gamma-CuBr was studied in revPBE, where its a equals 5.807 Å. In the lab, it shows a = 5.68 Å (cubic).

tetragonal CsAuBr₃ perovskite [No. 139] was studied in revTPSS, where its a equals 7.789 Å and its unit cell dimension c equals 11.540 Å. When it is measured, a = 7.787 Å (tetragonal distorted perovskite, single crystal, 298 K, single-crystal X-ray diffraction).